DFT results

CuGaO8W2 [P2, #3], -1% uniaxial strain along [100]; GGA-PBE; strain energy per atom: 0.639 meV per atom; uniaxial tensile stress (negative in compression): -1.646 GPa
HgMg3O6Zn2 [Cm, #8]; GGA-PBEsol; unit-cell parameter a: 17.43 Å; b-axis lattice constant: 3.297 Å; unit-cell edge length c: 5.299 Å; mass density: 5.457 g/cm^3; mean nearest-neighbour (NN) spacing: 1.987 Å; β (conventional cell): 90.50 deg
cubic perovskite barium titanium oxide; LDA; Poisson's ratio from the Hill-averaged bulk and shear moduli: 0.235; polycrystalline P-wave velocity: 7.576 km/s; polycrystalline transverse sound velocity: 4.458 km/s; θD^el: 636.5 K [expt.: BaTiO3 (P4mm): Poisson's ratio = 0.31 (polycrystal), longitudinal speed of sound = 5.65 km/s (density 5.5 g/cm3), transverse speed of sound = 3160 m/s (298 K, poled ceramic, constant D)]
BiPd2SbY2 [R3m, #160]; PET-OMat-S (machine-learned potential); volume: 24.7 A^3/atom
Ge13Si3 [P3m1, #156]; GFN1-xTB (tight binding) (remark: without LO-TO splitting); ω_max(Γ): 320 1/cm
CsF7Fe2Rb2 [I4/mmm, #139]; PBE+U; formation energy: -2.81 eV per atom
HfPtSi [F-43m, #216]; GGA-PBEsol; ε∞ (isotropic average): 15.59; mean long-wavelength refractive index: 3.948; Δn (ne − no): 0.000
beta-silver tetraiodomercurate(II), +2.4% biaxial strain in the (001) plane; GGA-PBE; volume: 41.1 A^3/atom [expt.: unstrained Ag2HgI4 (I-4): volume = 36.01 Å³/atom (diffraction)]
tin(IV) sulfide, nanosheet; HSE06@PBE; VBM depth below vacuum: 7.31 eV
Cu2HfSe4Zn [I-4, #82], -1% uniaxial strain along [001]; GGA-PBEsol; strain energy per atom: 0.254 meV per atom; uniaxial tensile stress (negative in compression): -0.350 GPa
tetragonal SrHfO3 [I4/mcm]; MACE-MPA-0+D3(BJ) (machine-learned potential); formation energy: -3.65 eV per atom [expt.: SrHfO3 (monoclinic): formation enthalpy = -1783.6 kJ/mol (298 K)]
CaSnS3 [P4mm]; GGA-PBE; mass density: 3.127 g/cm^3; mean nearest-neighbour (NN) spacing: 2.543 Å; unit-cell parameter a: 4.668 Å; unit-cell edge length c: 6.213 Å; mean distance between the tin site and the 5 closest atoms: 2.526 Å
C2N4Nb3Ta3 [Pm, #6], -1.5% biaxial strain in the (010) plane; GGA-PBE; volume: 11.5 A^3/atom
HfSe8Ti2Zr [C222, #21]; GFN1-xTB (tight binding); volume: 24.0 A^3/atom
AlN [Fm-3m], at 10 GPa; PW91; calculated minimum vertical band gap: 6.006 eV [expt.: AlN (F-43m): smallest direct gap = 5.93 eV (film, spectroscopic ellipsometry)]
Al4As3O16P [I-4, #82], -1.5% uniaxial strain along [001]; GGA-PBE; strain energy per atom: 0.533 meV per atom; uniaxial tensile stress (negative in compression): -0.579 GPa